Na17Fe5O16 [Cm] by r2SCAN+U (remark: the magnetic order is undecided) -> maximum on-site magnetic moment 3.67 μ_B, magnetization 0.11 T, energy of the lowest non-ferromagnetic order relative to the ferromagnetic state -122 meV per magnetic atom
Co2NiGe2 [Pmma] by r²SCAN -> maximum on-site magnetic moment 0.59 μ_B, magnetization 0.14 T, absolute value of the spin polarization at EF 6 %, energy of the lowest non-ferromagnetic order relative to the ferromagnetic state 7 meV per magnetic atom
MnInAlS4 [I-4] by r²SCAN -> maximum on-site magnetic moment 4.22 μ_B, magnetization 0.00 T, energy of the lowest non-ferromagnetic order relative to the ferromagnetic state -5 meV per magnetic atom
Gd3Sb5O12 [I-43m] by r²SCAN (remark: the magnetic order is undecided) -> maximum on-site magnetic moment 6.86 μ_B, magnetization 0.25 T, energy of the lowest non-ferromagnetic order relative to the ferromagnetic state -1 meV per magnetic atom
MnFe8 [R-3] by r²SCAN (remark: the magnetic order is undecided) -> maximum on-site magnetic moment 3.44 μ_B, magnetization 2.66 T, absolute value of the spin polarization at EF 68 %, energy of the lowest non-ferromagnetic order relative to the ferromagnetic state 1 meV per magnetic atom
HoMn6Sn6 [P6/mmm] by r²SCAN (remark: 4f moments left out; the magnetic order is undecided) -> maximum on-site magnetic moment 3.66 μ_B, magnetization 0.00 T, absolute value of the spin polarization at EF 0.00 %, energy of the lowest non-ferromagnetic order relative to the ferromagnetic state -1 meV per magnetic atom [expt.: ordered moment 8.43 μB (for Ho, quoted experimental value), saturation moment per atom 0.2538 μB (4.2 K, high-field free-powder magnetisation)]
MnFe2B4 [Immm] by r2SCAN+rVV10 -> maximum on-site magnetic moment 2.39 μ_B, magnetization 0.00 T, absolute value of the spin polarization at EF 0.00 %, energy of the lowest non-ferromagnetic order relative to the ferromagnetic state -32 meV per magnetic atom
V4FeGa [C2/m] by r²SCAN -> maximum on-site magnetic moment 2.37 μ_B, magnetization 0.20 T, absolute value of the spin polarization at EF 10 %, energy of the lowest non-ferromagnetic order relative to the ferromagnetic state 8 meV per magnetic atom
MnCoAl5 [Cmcm] by r²SCAN -> maximum on-site magnetic moment 2.47 μ_B, magnetization 0.00 T, absolute value of the spin polarization at EF 0.00 %, energy of the lowest non-ferromagnetic order relative to the ferromagnetic state -14 meV per magnetic atom
Rb2AuI4 [P4/mmm] by r²SCAN -> maximum on-site magnetic moment 0.23 μ_B, magnetization 0.00 T, energy of the lowest non-ferromagnetic order relative to the ferromagnetic state -36 meV per magnetic atom
Fe8Co2Ga [C2/m] by r²SCAN -> maximum on-site magnetic moment 2.85 μ_B, energy of the lowest non-ferromagnetic order relative to the ferromagnetic state 87 meV per magnetic atom
Sr4V4O11 [Pm] by r²SCAN -> maximum on-site magnetic moment 1.09 μ_B, magnetization 0.00 T, energy of the lowest non-ferromagnetic order relative to the ferromagnetic state -6 meV per magnetic atom
ordered Mn2Ga0.5Al2.5 [C2/m] by r²SCAN -> maximum on-site magnetic moment 3.04 μ_B, magnetization 0.89 T, absolute value of the spin polarization at EF 18 %, energy of the lowest non-ferromagnetic order relative to the ferromagnetic state 24 meV per magnetic atom
Gd3GaO6 [R-3] by r²SCAN -> maximum on-site magnetic moment 6.84 μ_B, magnetization 0.00 T, energy of the lowest non-ferromagnetic order relative to the ferromagnetic state -4 meV per magnetic atom
Sr4MnTi3O12 [Im-3m] by r2SCAN+U -> maximum on-site magnetic moment 2.58 μ_B, magnetization 0.00 T, energy of the lowest non-ferromagnetic order relative to the ferromagnetic state -3 meV per magnetic atom
Mg2Nb2VO8 [C2/c] by r2SCAN+U -> maximum on-site magnetic moment 2.16 μ_B, magnetization 0.00 T, energy of the lowest non-ferromagnetic order relative to the ferromagnetic state -44 meV per magnetic atom
ZnMnSn2O6 [R3] by r2SCAN+U -> maximum on-site magnetic moment 4.20 μ_B, magnetization 0.00 T, energy of the lowest non-ferromagnetic order relative to the ferromagnetic state -1 meV per magnetic atom
Cu4MnTe4 [I-42m] by r2SCAN+U -> maximum on-site magnetic moment 4.29 μ_B, magnetization 0.22 T, absolute value of the spin polarization at EF 21 %, energy of the lowest non-ferromagnetic order relative to the ferromagnetic state 18 meV per magnetic atom
MnCo5Ga4 [R-3m] by r²SCAN (remark: the magnetic order is undecided) -> maximum on-site magnetic moment 3.28 μ_B, magnetization 0.00 T, absolute value of the spin polarization at EF 0.00 %, energy of the lowest non-ferromagnetic order relative to the ferromagnetic state -1 meV per magnetic atom
Zn2V4O9 [P-1] by r2SCAN+U -> maximum on-site magnetic moment 1.42 μ_B, magnetization 0.46 T, energy of the lowest non-ferromagnetic order relative to the ferromagnetic state 5 meV per magnetic atom
SrBi3O7 [Pnma] by r²SCAN (remark: the magnetic order is undecided) -> maximum on-site magnetic moment 0.06 μ_B, magnetization 0.02 T, absolute value of the spin polarization at EF 2 %, energy of the lowest non-ferromagnetic order relative to the ferromagnetic state 1 meV per magnetic atom
HfMn6Ga2Sn4 [P6/mmm] by r²SCAN -> maximum on-site magnetic moment 3.61 μ_B, magnetization 1.03 T, absolute value of the spin polarization at EF 42 %, energy of the lowest non-ferromagnetic order relative to the ferromagnetic state 20 meV per magnetic atom
LiMnFeF6 [P321] by r2SCAN+U -> maximum on-site magnetic moment 4.21 μ_B, magnetization 0.00 T, energy of the lowest non-ferromagnetic order relative to the ferromagnetic state -54 meV per magnetic atom
Fe8Ir [R-3] by r²SCAN -> maximum on-site magnetic moment 2.86 μ_B, magnetization 2.39 T, absolute value of the spin polarization at EF 53 %, energy of the lowest non-ferromagnetic order relative to the ferromagnetic state 252 meV per magnetic atom